Simulation summary

orthorhombic TiRe3Pd10Cu2 (Pmmm) / SevenNet-l3i5 (machine-learned potential) / volume per atom: 15 A^3/atom
orthorhombic Mg3ZrAu2 (Pmc21) / PBEsol / volume per atom: 19 A^3/atom
monoclinic Ba3MoO6 (C2/m) / PET-OMat-S (machine-learned potential) / volume per atom: 17 A^3/atom
triclinic cadmium diarsenate (Cd2As2O7) (P-1) / MACE-MPA-0 (machine-learned potential) / volume per atom: 15 A^3/atom; vs experiment: Cd2As2O7 (C2/m): volume 13.55 Å³/atom (293 K, diffraction)
CaMg5P4 (P-3m1) / r2SCAN / volume per atom: 20 A^3/atom
monoclinic BeCd4Se2S3 (C2) / r2SCAN / volume per atom: 24 A^3/atom
orthorhombic Sr2Pb (Pnma) / PET-OMat-S (machine-learned potential) / volume per atom: 40 A^3/atom; vs experiment: volume 38.47 Å³/atom (diffraction)
rhombohedral Cd4ZnS4Te (R3m) / PET-OMAD-S+D3(BJ) (machine-learned potential) / volume per atom: 24 A^3/atom